Computed values

According to r2SCAN, triclinic Sc₂₄MnSe₂₄S₂₃ in P1 has a density of 4.04 g/cm³, an energy above competing phases of 124 meV/atom and a cohesive energy of 4.84 eV/atom.

At the RPBE level, Ta in Im-3m (compare: structure) shows a volume in RPBE of 18.61 Å³ per atom and a formation energy in RPBE of 0.000 eV per atom. In the lab, Ta (Im-3m) shows a volume of 18.01 Å³/atom (diffraction).

According to r²SCAN+rVV10, orthorhombic SrIBr in Pnma has a bulk modulus of 33 GPa.

At the r2SCAN level, the (110) surface of tetragonal titanium cobalt boride (Ti₃Co₅B₂) in P4/mbm shows a work function of 3.75 eV.

At the HSE06 with spin-orbit coupling where it matters, over all directions level, argutite (GeO₂) shows a mean electron effective mass of 0.28 electron masses.

At the r2SCAN level, triclinic ordered Ga₀.₅Al₁.₅O₃ in P1̄ shows an elongation of the equilibrium shape of 1.4, a flatness of the equilibrium shape of 1.33, a share of the equilibrium shape on its main form of face of 42 %, a mean surface energy of the equilibrium shape of 1.108 J/m², a formation energy of a 5 nm particle of -2.894 eV per atom and a sphericity of the equilibrium shape of 0.82.

According to r²SCAN, harmonic, YSi3 in Cmcm has a lowest optical phonon at Γ (negative if imaginary) by r2SCAN of 28 cm⁻¹, a highest phonon at Γ without the LO shift by r2SCAN of 455 cm⁻¹, a lowest phonon among the waves that double the cell (negative if imaginary) by r2SCAN of -67 cm⁻¹, a most imaginary phonon (negative, or 0 if there is none) by r2SCAN of -67 cm⁻¹ and a top of the phonon spectrum by r2SCAN of 457 cm⁻¹.

According to r2SCAN, cubic iron gallium boride (Fe₆Ga₂B) in Fm3̄m has a density of 7.62 g/cm³, an energy above competing phases of 145 meV/atom, a cohesive energy of 4.45 eV/atom and a states at Fermi level of 0.81 per eV per atom.

At the r²SCAN+rVV10 level, trigonal ordered Mg₀.₅Zn₀.₅Te₀.₅S₀.₅ in P3m1 shows a shear modulus of 21 GPa and a Young's modulus of 55 GPa.

At the r²SCAN+rVV10 level, orthorhombic intermetallic MgCuAl₃ in Pmma shows a mean surface energy of the equilibrium shape of 1.22 J/m², a flatness of the equilibrium shape of 1.06, an elongation of the equilibrium shape of 1.01, a sphericity of the equilibrium shape of 0.95 and a formation energy of a 5 nm particle of 0.041 eV per atom.

At the r2SCAN level, calcite-type MgCO₃ shows a density of 3.04 g/cm³, an energy above competing phases of -149 meV/atom and a cohesive energy of 5.76 eV/atom. In experiments on it, the density is 3 g/cm³ (magnesite, 288 to 293 K) and the cohesive energy is 2707.7 kJ/mol (enthalpy of atomisation at 298 K).

At the r²SCAN+U, scaled to measurement level, orthorhombic AlMgON in Pca2₁ shows an energy of Mn²⁺'s emission from r2SCAN+U of 2.35 eV.

At the HSE06+D3 level, cubic ordered In₀.₁₂₅Ga₀.₈₇₅Sb in F4̄3m shows a calculated band gap of 0.81 eV.

According to r2SCAN, monoclinic copper indium oxide (Cu₂InO₄) in C2/m has a shear modulus of 52 GPa and a Young's modulus of 135 GPa.

At the r2SCAN level, a tetragonal intermetallic Fe₄Pd₅(211) slab in I4/mmm shows a work function of 4.43 eV.

According to r2SCAN, the (101̄0) surface of trigonal strontium vanadium chloride (Sr₂VCl₆) in P321 has a surface energy of 0.36 J/m².

At the r2SCAN level, a neutral O-site vacancy in triclinic barium titanium oxide (Ba₂Ti₁₁O₂₄) in P1 shows a change of the net moment by a vacancy of 2 μB.

At the the study of a defect (r²SCAN, against HSE06's band edges) level, Pd on Ag's site in Ca2AgTaO6 in P21/m shows a defect's formation energy in mid-gap, under the growth that favours it of -0.02 eV.

At the r2SCAN level, rhombohedral Y₄CN in R3̄m shows a net magnetic moment of 0.13 μB per atom.

According to r2SCAN, a neutral La-site vacancy in orthorhombic intermetallic LaNiAg in Pnma has a change of the net moment by a vacancy of 0.00 μB.

At the HSE06 level, monoclinic Zn₃As₂O₈ in P2₁/c shows a net magnetic moment of 0.00 μB per atom.

At the the study of doping limits (r²SCAN, against HSE06's band edges) level, hexagonal potassium zinc phosphide (KZnP) in P6₃/mmc shows a n-type doping limit below the conduction-band bottom of -0.38 eV, a p-type doping limit above the valence-band top of -0.76 eV and a lower doping limit of -0.76 eV.

According to r²SCAN+rVV10, a monoclinic ordered CdSnSb₀.₅P₁.₅(001) slab in C2 has a surface energy of 0.68 J/m².

At the r2SCAN level, orthorhombic cesium lutetium cadmium telluride (CsLuCdTe₃) in Cmcm shows a shear modulus of 13 GPa and a Young's modulus of 32 GPa.

According to r²SCAN+D4, orthorhombic ErSeI in Pmmn has a volume of 35.1 Å³ per atom.

At the r2SCAN level, a rhombohedral intermetallic Ti₃Ni₄Zn(0001) slab in R3̄m (ISPIN = 1) shows a work function of 4.63 eV.

According to r²SCAN+rVV10, a monoclinic Ga₃SbTe₃(010) slab in Cm has a surface energy of 0.48 J/m².

At the HSE06 level, Sc2InN in P63/mmc shows a density of 5.32 g/cm³ and an energy above competing phases of 32 meV/atom.

According to the study of a defect (r²SCAN+rVV10, against HSE06's band edges), an interstitial Co atom in wurtzite InAs has a defect's formation energy in mid-gap, under the growth that favours it of 1.58 eV and an interstitial's formation energy in mid-gap, from its element of 1.58 eV.

According to r²SCAN+rVV10, an orthorhombic Sb₅Se(110) slab in Imm2 has a surface energy of 0.41 J/m².

According to evGW0, Mg2ZnS3 in Cc has a calculated band gap of 5.10 eV.

According to r2SCAN, a tetragonal intermetallic FeAl₃(111) slab in P4₂/mnm (ISPIN = 1) has a work function of 4.24 eV.